DFT (LDA) run on Mo2SeSTe2, sheet (remark: doubtful) finished: ionization potential = 5.93 eV
DFT (LDA) run on tetragonal Al₃PAs₂ (I4̄m2, No. 119) finished: lattice parameter a = 3.946 Å, length of lattice vector c = 16.70 Å, density ρ = 3.343 g cm⁻³, average nearest-neighbor distance ⟨dNN⟩ = 2.406 Å, minimum interatomic distance = 2.378 Å
HSE06@PBE run on monoclinic lithium metaborate (010) surface (P2₁/c, No. 14), 4.4 Å film finished: calculated band gap Eg = 7.07 eV; vs expt.: bulk LiBO2 (P21/c): optical gap = 7.56 eV (vacuum-UV transmission cutoff)
PET-OMat-S (machine-learned potential) run on CaInAl2As (P3m1) finished: lowest optical-branch frequency at the BZ center (negative for an imaginary mode) = 56.43 cm⁻¹
DFT (LDA) run on hexagonal TaSiC₂ (P6₃mc, No. 186) finished: density of states N(E) averaged over approximately EF ± 0.4 eV = 0.354 states/eV per atom
AM05 run on rhombohedral RhCo (112̄0) surface (R3̄m, No. 166), 4.0 Å film finished: magnetic moment per atom = 1.32 Bohr magnetons per atom
PBE+D3 run on monoclinic Bi₄Se₃S₂Te (Cm, No. 8) (remark: doubtful: the gap is so narrow that the bands may be inverted) finished: direction-averaged hole mass mh (harmonic mean) = 0.208 m_e
rev-vdW-DF2 run on hexagonal WCrSe₄ (P6̄m2, No. 187), bismuth incorporated on the selenium sublattice (Bi_Se) (next to 3 W), 1 in 16 (remark: doubtful: the moment doesn't fit the electron count, so bands are partly filled on this k-mesh) finished: total spin moment per cell = 0.734 μ_B, highest spin magnetic moment among all atomic sites = 0.102 μ_B